Calculated properties

| crystal | space group | case | theory | remark | result | measured |
|---|---|---|---|---|---|---|
| orthorhombic ordered Ta0.5Nb0.5(010) slab | Cmmm | thickness t = 13.9 Å | PBE | - | DOS near E_F (about ±0.2 eV) 1.350 states/eV per atom | - |
| trigonal TaMoCN(11-20) slab | P3m1 | thickness t = 8.8 Å | r²SCAN+SOC | doubtful | DOS near E_F (about ±0.2 eV) 0.346 states/eV per atom | - |
| tetragonal ZrTi2N2O(110) slab | I4mm | thickness t = 8.7 Å | PBE | - | calculated bandgap 0.00 eV | - |
| rhombohedral ordered GaTe0.5Se0.5 | R3m | atomically thin sheet, N = 3 layers | PBE0@PBE | - | calculated direct band gap 1.786 eV | GaTe0.5Se0.5 (alloy, monoclinic, C2/m): band gap = 1.8 eV (nanostructure, photoluminescence) |
| stannite CuZn2InSe4 | - | - | PBE | - | calculated width of the largest electronic gap close to E_F 0.450 eV; calculated HOMO-LUMO gap 0.450 eV | - |
| theta-TaN(11-20) slab | P-6m2 | thickness t = 7.4 Å | PBE | - | vacuum work function 4.42 eV | TaN (phase not stated): work function = 4.3 eV (film, approximate, gate metal) |
| tetragonal HfSiO4 | I-4m2 | - | PBE | - | calculated bandgap 4.06 eV | HfSiO4 (amorphous): band gap = 6.0 eV |
| TiSnSe4 | P2/m | P substituting for Se (next to 1 Sn and 2 Ti), 1 in 16 | r²SCAN+D3(BJ) | - | DOS near E_F (about ±0.4 eV) 0.219 states/eV per atom | - |
| orthorhombic RuAl2N3 | Pmmn | - | LDA | - | DOS near E_F (about ±0.4 eV) 0.319 states/eV per atom | - |
| orthorhombic Ti2PtNiSi2 | Pmc2_1 | neutral silicon vacancy (site 2 of 2), 24-site supercell, all Δμ = 0 relative to the elemental phases | r2SCAN | doubtful: it includes the strain energy of another functional's geometry | E_form 3.29 eV | - |
| Au4Cu | R-3m | (10-11) surface, 5.0 Å film | PBE | - | DOS near E_F (about ±0.2 eV) 0.333 states/eV per atom | - |
| orthorhombic CdCl2(001) slab | Pnnm | thickness t = 7.8 Å | r2SCAN | - | calculated direct band gap 3.483 eV | bulk CdCl2 (R-3m): band gap = 6.4 eV (single crystal, near-normal-incidence reflectance) |
| Ru4Co2CuNiAl4 | C2/m | - | PBE | - | net magnetization 0.19 μ_B/atom | - |
| Sb4SSe3Te2 | Cm | sheet, 1 layer | r²SCAN+rVV10 | doubtful | electron effective mass 0.15 m0 | - |
| monoclinic SnSSe | P2_1/m | neutral selenium vacancy, supercell of 24 atoms | HSE06@PBE | - | calculated width of the largest electronic gap close to E_F 0.977 eV; calculated HOMO-LUMO gap 0.977 eV | SnSSe (alloy, P-3m1): band gap = 1.59 eV (nanostructure, diffuse reflectance) |
| rhombohedral BiAlO3 | - | mercury atom occupying an aluminum lattice site, sublattice concentration 1/8 | PBE0@PBE | - | calculated width of the largest electronic gap close to E_F 2.628 eV; calculated HOMO-LUMO gap 1.597 eV; net spin magnetic moment per cell 1 μ_B; highest spin magnetic moment among all atomic sites 0.121 μ_B | - |
| trigonal PbSi2 | P3m1 | - | PBE | - | calculated bandgap 0.00 eV | - |
| rhombohedral RbKSeBr3Cl3 | R3m | - | revPBE+D3 | doubtful: it includes the strain energy of another functional's geometry | alloy formation enthalpy from the R-3m parent compounds K2SeBr3Cl3 and Rb2SeBr3Cl3 1.036 meV per atom | - |
| hexagonal NbWSe4 | P-6m2 | neutral niobium vacancy, supercell of 24 atoms | WC | - | DOS near E_F (about ±0.4 eV) 0.295 states/eV per atom | - |
| tetragonal SrPd2Ge2 | I4/mmm | neutral palladium vacancy, supercell of 25 atoms | LAK | - | DOS near E_F (about ±0.4 eV) 0.514 states/eV per atom | - |
| trigonal Ge | P-3m1 | substitutional phosphorus dopant, (0001)-oriented, in-plane biaxial strain of -2%, 1 of 36 sites doped | PET-OMat-S (machine-learned potential) | - | energy of substitution 0.15 eV | - |
| orthorhombic Cs2S3(100) slab | Cmc2_1 | thickness t = 7.8 Å | vdW-DF-C09 | - | calculated bandgap 1.78 eV | - |
| rhombohedral TaSiC2 | R3m | neutral silicon vacancy, supercell of 28 atoms | PBE | - | DOS near E_F (about ±0.4 eV) 0.280 states/eV per atom | - |
| trigonal C2Si(11-20) slab | P3m1 | thickness t = 5.9 Å | HSE03 | - | EA 4.56 eV | - |
| tetragonal Ta2WRu(110) slab | P4/mmm | thickness t = 4.5 Å | WC | doubtful: it includes the strain energy of another functional's geometry | surface energy γ 3.07 J m⁻² | - |
| NaCl-type SrO | - | - | SevenNet-0 (machine-learned potential) | - | heat of formation -2.76 eV per atom | formation enthalpy = -592 kJ/mol (298 K, Kubaschewski thermochemical tables) |
| AlB2-type TiB2 | P6/mmm | - | PBE | - | DOS near E_F (about ±0.4 eV) 0.135 states/eV per atom; direction-averaged Drude plasma frequency 3.672 eV; Drude plasma frequency for light polarized in the basal plane 3.772 eV; c-axis Drude plasma frequency 3.463 eV; bulk resistivity × MFP, directional mean 21.98 10⁻¹⁶ Ω m²; ρ_0λ within the basal plane 20.16 10⁻¹⁶ Ω m² | - |
| hexagonal TiMoN2(11-20) slab | P-6m2 | thickness t = 8.6 Å | PBEsol | - | DOS near E_F (about ±0.2 eV) 0.666 states/eV per atom | - |
| WMoCo6 | P-6m2 | Ni substituting for Co (site 1 of 2), 5.56% Ni | PBE | - | a 5.106 Å; c lattice constant 4.089 Å; average distance from the impurity site to the 12 nearest atoms 2.541 Å; ΔV/V (per-atom volumes) 0.117 % | - |
| orthorhombic Si4CGe3 | Amm2 | neutral interstitial fluorine atom, 32-site supercell, all Δμ = 0 relative to the elemental phases | PET-MAD-S 1.6 (machine-learned potential) | - | E_form -3.72 eV | - |
| orthorhombic ordered WS1.5Te0.5 | Pmc2_1 | atomically thin sheet, 1 layer thick | vdW-DF-C09 | - | electron effective mass 0.42 m0 | - |
| orthorhombic CoNi2Si6 | Immm | - | LDA | - | V/N 12.5 Å³ per atom | - |